Computed values

* Na$_3$InP$_2$O$_8$ [C2/m]: r²SCAN+D3(BJ)-ATM (remark: doubtful: it includes the strain energy of another functional's geometry) heat of formation -2.41 eV/atom
* Ti$_2$Cu$_2$InGa [P-6m2], fixed Ti$_2$Pd$_2$InGa cell: DFT-r2SCAN room-temperature resistivity 48.6 micro-ohm cm
* Au$_3$Cu [P4/mmm]: SevenNet-l3i5 (machine-learned potential) volume 16.6 Å^3/atom [lab value: Au3Cu (Pm-3m): volume 15.58 Å³/atom (diffraction)]
* H-LaBO$_3$: PET-OMAD-S (machine-learned potential) (remark: without LO-TO splitting) maximum zone-center phonon frequency (no LO-TO splitting) 1222 cm⁻¹